Simulation summary

Q: What does DFT-PBEsol give for InGaAl3B3N8 (space group Pm, no. 6)?
A: The electron effective mass m* is 0.42 m0.

Experiment gives GeSe (orthorhombic (GeS-type, Pnma)) an ionisation energy of 5.47 eV (photoemission).
Q: What does DFT (LDA) give for a 2D sheet of α-germanium monoselenide (4-layer slab)?
A: The IP is 4.5 eV.

Q: What does r2SCAN+D3(BJ) give for a (001)-oriented slab of MgAg2 (~10 Å slab cut parallel to {0001} of the hexagonal parent structure, with Al occupying the outermost Ag sites)?
A: The vacuum work function is 3.9 eV.

Task: estimate the DFT-PBEsol result for the marcasite-type osmium diantimonide(100) surface (6.0 Å thick film).
Answer: surface energy per unit area 2.1 J m-2